* niobium pentoxide [Pmmn, No. 59]: LAK V/N 14.7 Å³/atom; vs lab value: Nb2O5 (C2/c): volume 11.91 Å³/atom (diffraction)
* K4Sb3 [Cmcm, No. 63]: DFT (PBEsol) V/N 39.2 Å³/atom
* ordered SnW0.5Mo0.5Se4 [Imm2, No. 44]: rev-vdW-DF2 V/N 23.0 Å³/atom
* BaPbMn2O6 [P-6m2]: DFT (PBE) V/N 13.6 Å³/atom
* ordered AlTe0.25Se0.25S0.5 [P3m1, No. 156]: rVV10 V/N 25.4 Å³/atom
* Ba2SrTi3O9 [P4mm, No. 99], biaxial ε_∥ = +1.2%, (001) plane: PET-OMAD-S (machine-learned potential) V/N 12.5 Å³/atom
* Ti2NbCo4Al5 [Pm, No. 6], biaxial ε_∥ = -0.75%, (100) plane: DFT (PBEsol) V/N 13.3 Å³/atom
* CdCuSSe [P3m1, No. 156], at 4 GPa: PET-OMAD-S (machine-learned potential) V/N 20.4 Å³/atom
* ordered Sn0.2Si0.3Ge0.5 [R3m, No. 160], biaxial ε_∥ = -2.25%, (11-20) plane: GFN1-xTB (tight binding) V/N 24.4 Å³/atom
* NiTa2 [Fm-3m, No. 225], +0.8% [001] uniaxial strain: EAM (force field) V/N 16.7 Å³/atom; vs lab value: unstrained NiTa2 (I4/mcm): volume 15.55 Å³/atom (diffraction)
* Ga4AlBAs6 [Cm, No. 8]: MACE-MPA-0 (machine-learned potential) V/N 22.1 Å³/atom
* RuCuAl [I4mm, No. 107]: PET-OMAD-S (machine-learned potential) V/N 12.8 Å³/atom